Simulation summary

Crystal & Symmetry & Case & Theory & Result & expt. \\
\hline
Sr2YTaO6 & P21/c & under 4 GPa & MS-PBEl & calculated Eg^dir 4.278 eV & Sr2YTaO6 (P21/c) at ambient pressure: band gap = 4.7 eV (powder, diffuse reflectance) \\
ordered BaAg2In1.5Ga0.5 & P-4m2 & under uniaxial strain of +0.5% in the [110] direction & r2SCAN & a 4.807 Å; unit-cell parameter c 11.37 Å; density 7.081 g/cc; average nearest-neighbor distance ⟨dNN⟩ 2.965 Å; smallest first-neighbour distance of barium 3.654 Å; first-shell Ba bond distance (max.) 3.758 Å & - \\
ordered Cd0.2Mg0.2Zn0.6O & P1 & - & HSE06 & calculated band gap Eg 2.44 eV & - \\
WTi2SiC4 & P3m1 & - & RPA@r²SCAN & formation enthalpy 0.07 eV atom⁻¹ & - \\
GdCoIn5 & P4/mmm & - & PET-OMat-S (machine-learned potential) & frequency of the lowest Γ-point optical mode (negative values denote imaginary frequencies) 64.17 cm-1 & - \\
Ca5Bi2O2 & P4/mmm & (001) plane strained biaxially by +1.2% & PBEsol & strong-absorption onset (α = 10 μm⁻¹) 1.503 eV; reflectivity at 589 nm 33.35 %; refractive index at a wavelength of 589 nm 3.358; optical extinction coefficient at a wavelength of 589 nm 1.077; refractive index at a wavelength of 193 nm 1.000; optical extinction coefficient at a wavelength of 193 nm 1.654 & - \\
Mn3Sn2 & Pnma & (001) plane strained biaxially by -0.75% & HSE12 & net spin moment 2.55 Bohr magnetons per atom & - \\
Cd3MgSe4 & R3m & - & PET-MAD-S 1.6 (machine-learned potential) & single-crystal elastic constant C44 14.30 GPa; Poisson's ratio (Hill) 0.349; polycrystalline longitudinal sound velocity 3.750 km/s; vt (polycrystal) 1.806 km/s; Debye temperature from elastic constants 198.6 K & - \\
In2GaAs3 & C2/m & at 4 GPa & PBEsol & atomic volume 20.3 Å³ per atom & - \\
NaLiZnS2 & P3m1 & - & HSE06 & shear modulus (VRH average) 24.98 GPa; isotropic Young's modulus in the Voigt–Reuss–Hill (VRH) scheme 62.64 GPa; Poisson's ratio (Hill) 0.254; polycrystalline longitudinal sound velocity 5.134 km/s; vt (polycrystal) 2.949 km/s; Debye temperature from elastic constants 369.1 K & - \\
TaV5O12 & C2/m & - & PET-OMat-S (machine-learned potential) & B0 224 GPa & - \\
ordered Mg0.5Hg0.5S & Cm & (001) plane strained biaxially by +1% & r²SCANh & calculated band gap Eg 2.03 eV & - \\